{"compound": "WSiC2", "space_group": "P3m1", "system": "+1.5% biaxial strain in the (0001) plane", "method": "GGA-PBEsol", "remark": "without LO-TO splitting", "highest phonon wavenumber at q = 0 (without LO–TO splitting) [1/cm]": 753}
{"compound": "Fe7CoPdNi5", "space_group": "P4mm", "system": "-1% biaxial strain in the (001) plane", "method": "GGA-PBEsol", "magnetic moment per atom [μB per atom]": 1.62}
{"compound": "KW3O9", "space_group": "P6mm", "system": "+0.8% uniaxial strain along [0001]", "method": "GGA-PBE", "mean strain normal to the load axis [%]": -0.061}
{"compound": "KLaV2O6", "space_group": "P4/mmm", "method": "WC", "density of states within about 0.2 eV of the Fermi energy [states/eV per atom]": 0.312, "largest on-site spin moment [μ_B]": 0.799}
{"compound": "Hf3Zr5Si8", "space_group": "Pm", "method": "PET-MAD-S 1.6 (machine-learned potential)", "ΔH_f [eV per atom]": -0.94}
{"compound": "InGaAlP3", "space_group": "Cc", "method": "PET-OMAD-S+D3(BJ) (machine-learned potential)", "bulk elastic modulus [GPa]": 80}
{"compound": "LiMn4O8", "space_group": "R-3m", "system": "+1% uniaxial strain along [0001]", "method": "GGA-PBEsol", "magnetic moment per atom [μB per atom]": 0.85}
{"compound": "Al2AsSb", "space_group": "P-4m2", "method": "GW (G0W0 from PBE)", "computed E_g (direct) [eV]": 1.366}
{"compound": "HfTaNb2C4", "space_group": "C2/m", "system": "-1% biaxial strain in the (001) plane", "method": "GGA-PBE", "density of states within about 0.2 eV of the Fermi energy [states/eV per atom]": 0.309}
{"compound": "SnGe2N4", "space_group": "Pm", "system": "-2.25% uniaxial strain along [100]", "method": "MACE-MPA-0 (machine-learned potential)", "V/N [Å^3/atom]": 13.9}
{"compound": "In5ScN6", "space_group": "P31m", "system": "on the lattice of In5AlN6", "method": "r²SCAN", "computed VBM–CBM gap [eV]": 1.14}
{"compound": "RbAsF6", "space_group": "R-3", "method": "LDA", "V/N [Å^3/atom]": 13.2}
{"compound": "Pt2Ge", "space_group": "P63/mmc", "method": "GGA-PBEsol", "D_calc [g/cm^3]": 16.73, "mean nearest-neighbour (NN) spacing [Å]": 2.567, "lattice parameter a [Å]": 4.199, "c-axis length [Å]": 6.014, "mean distance between the Pt site and its first-shell neighbors [Å]": 2.826}
{"compound": "MgAl2S4", "space_group": "Fd-3m", "method": "GGA-PBEsol", "ΔH_f [eV per atom]": -1.23}
{"compound": "K2CaH2Cl2", "space_group": "P4/mmm", "method": "SevenNet-l3i5+D3(BJ) (machine-learned potential)", "remark": "without LO-TO splitting", "highest phonon wavenumber at q = 0 (without LO–TO splitting) [1/cm]": 1207}
{"compound": "KInP2S7", "space_group": "C2", "system": "-0.75% biaxial strain in the (001) plane", "method": "LDA", "electron effective mass m* [m0]": 1.23}
{"compound": "SrCr2As2", "space_group": "I4/mmm", "system": "+3.6% uniaxial strain along [001], other dimensions held", "method": "BLYP", "density of states within about 0.2 eV of the Fermi energy [states/eV per atom]": 0.692, "largest on-site spin moment [μ_B]": 2.521, "measured": "unstrained SrCr2As2 (I4/mmm): ordered moment 1.9 μB (polycrystal, for Cr, 12 K, neutron powder diffraction)"}
{"compound": "BaSrHfSnO6", "space_group": "P42/mmc", "system": "-3% biaxial strain in the (001) plane", "method": "GGA-PBEsol", "lattice strain perpendicular to the (001) planes [%]": 1.740}
{"compound": "TlBiS2", "space_group": "R-3m", "method": "WC", "V/N [Å^3/atom]": 26.1, "measured": "volume 26.59 Å³/atom (295 K, diffraction)"}
{"compound": "In2GaN3", "space_group": "P3m1", "method": "PET-OMat-S (machine-learned potential)", "ΔH_f [eV per atom]": -0.08}
{"compound": "Mo2Ga3", "space_group": "P4/m", "method": "GGA-PBEsol", "D_calc [g/cm^3]": 8.914, "mean nearest-neighbour (NN) spacing [Å]": 2.550, "lattice parameter a [Å]": 6.442, "c-axis length [Å]": 3.601, "average of the 12 shortest interatomic distances from the Mo site [Å]": 2.799}
{"compound": "Al3PAs2", "space_group": "Imm2", "system": "+2% uniaxial strain along [100], other dimensions held", "method": "GFN1-xTB (tight binding)", "E_strained − E_unstrained [meV per atom]": 3.061, "uniaxial normal stress (compression negative) [GPa]": 2.220}
{"compound": "Si3N4", "space_group": "Fd-3m", "system": "on the lattice of Ge3N4", "method": "GGA-PBEsol", "electron effective mass m* [m0]": 0.39, "measured": "Si3N4 (amorphous): electron mass 0.5 m_e (film, approximate value)"}
{"compound": "KLaRu2O6", "space_group": "Imm2", "method": "r²SCAN", "D_calc [g/cm^3]": 6.506, "mean nearest-neighbour (NN) spacing [Å]": 2.080, "lattice parameter a [Å]": 5.546, "b [Å]": 7.813, "c-axis length [Å]": 5.609, "average of the 5 shortest interatomic distances from the K site [Å]": 2.627}